Simulation summary

MS2 run on ScAlBr6 (scandium aluminum bromide) (Fm-3m, cubic), on the lattice of ScGaBr6 (remark: doubtful) finished: m_h* (harmonic average over directions) = 1.104 m_0
DFT-r2SCAN run on Co-Pt-Ni compound CoPt2Ni5 (I4/mmm, tetragonal) finished: E_f = -0.05 eV per atom
SevenNet-l3i5+D3(BJ) (machine-learned potential) run on C26H8Br2F14N2O4 (P-1, triclinic), at 2 GPa finished: V/N = 10.3 Å³/atom; vs measured: C26H8Br2F14N2O4 (P-1) at ambient pressure: volume = 11.57 Å³/atom (100 K, diffraction)
MACE-MPA-0 (machine-learned potential) run on Ag5SbS4 (C2/m), +1% uniaxial strain along [100] finished: strain-induced change in total energy = 0.180 meV per atom, σ_uniaxial (tensile > 0) = 0.281 GPa